indium gallium aluminum oxide In2GaAlO6 [#187] / PBE+D3(BJ) / bulk modulus 173 GPa
MgGaB2C2 [#25] / PET-OMat-S (machine-learned potential) / bulk modulus 109 GPa
Cu2ScGaO4 [P-3m1] / BLYP / bulk modulus 126 GPa
hexagonal WC [#187] / MACE-MPA-0 (machine-learned potential) / bulk modulus 496 GPa; vs measured: bulk modulus 384 GPa (multi-anvil XRD equation of state)
barium lead molybdenum oxide Ba2PbMoO6 [#123] / DFT-PBE / bulk modulus 84 GPa
bcc Rb / vdW-DF / bulk modulus 7 GPa; vs measured: bulk modulus 2.66 GPa (298 K)
titanium silicide TiSi [#225] / MACE-MPA-0 (machine-learned potential) / bulk modulus 114 GPa
Cr [Im-3m] / DFT (LDA) (remark: doubtful) / bulk modulus 314 GPa; vs measured: bulk modulus 160 GPa (298 K)
fcc Pd / DFT-r2SCAN / bulk modulus 188 GPa; vs measured: bulk modulus 181 GPa
scandium selenide Sc2Se3 [#166] / DFT (LDA) / bulk modulus 39 GPa
ZrSiS [#129] / MACE-MPA-0+D3(BJ) (machine-learned potential) / bulk modulus 161 GPa; vs measured: bulk modulus 141 GPa (tetragonal PbFCl-type, high-pressure synchrotron XRD)
manganese cobalt platinum germanide Mn3Co2PtGe6 [#65] / PET-OMat-S (machine-learned potential) / bulk modulus 146 GPa
Al3P2As [#156], at the lattice parameters of Ga3P2As / MACE-MPA-0 (machine-learned potential) / bulk modulus 88 GPa
titanium molybdenum nickel silicide TiMoNi2Si2 [#26] / SevenNet-0 (machine-learned potential) / bulk modulus 188 GPa
r-BN / DFT (LDA) / bulk modulus 143 GPa; vs measured: bulk modulus 33.4 GPa (rhombohedral, energy-dispersive XRD)
MnFe2Pt9 [P4/mmm] / PET-OMat-S (machine-learned potential) / bulk modulus 198 GPa
Co [#229] / DFT-PBE (remark: doubtful: the cell is unstable against strain in DFT) / bulk modulus 203 GPa; vs measured: Co (hcp, P63/mmc): bulk modulus 191.4 GPa
lanthanum yttrium oxide LaYO3 [#156] / DFT-PBEsol / bulk modulus 133 GPa
B4AsPN2 [#111] / PET-OMAD-S (machine-learned potential) / bulk modulus 211 GPa
Ge2N2O [#36], at the lattice parameters of Ti2N2O / MACE-MPA-0 (machine-learned potential) / bulk modulus 56 GPa
MgIn2TiS6 [R3] / PET-OMat-S (machine-learned potential) / bulk modulus 70 GPa
iron cobalt manganese boride Fe2CoMnB4 [#6] / PET-OMat-S (machine-learned potential) / bulk modulus 251 GPa
α-Sn / DFT (LDA) / bulk modulus 46 GPa; vs measured: bulk modulus 42.5 GPa (semiconducting form)
MgSiO3 [#161] / DFT-PBE / bulk modulus 214 GPa; vs measured: MgSiO3 (perovskite, Pnma): bulk modulus 260 GPa (isothermal, pressure derivative assumed 4.0, static compression)
cubic BaPbO3 [#221] / DFT-PBE / bulk modulus 99 GPa
Ga2InPAs2 [#119] / PET-OMat-S (machine-learned potential) / bulk modulus 60 GPa
zirconium niobium molybdenum nitride ZrNbMo2N4 [#10] / PET-OMat-S (machine-learned potential) / bulk modulus 291 GPa
cristobalite-type GeO2 [#92] / SevenNet-l3i5 (machine-learned potential) / bulk modulus 19 GPa; vs measured: GeO2 (rutile type, P42/mnm): bulk modulus 265 GPa (K' fixed at 4, high-pressure X-ray diffraction)
TiW3Si8 [Immm] / PET-OMat-S (machine-learned potential) / bulk modulus 195 GPa
Ba2ZrTe4 [I4/mmm] / PET-OMat-S (machine-learned potential) / bulk modulus 36 GPa
ZrB2 [P6/mmm], on the lattice of TaB2 / DFT-PBEsol / bulk modulus 377 GPa; vs measured: unstrained ZrB2 (P6/mmm): bulk modulus 218 GPa
Cu2ZnSnO4 [P-3m1] / SevenNet-l3i5 (machine-learned potential) / bulk modulus 110 GPa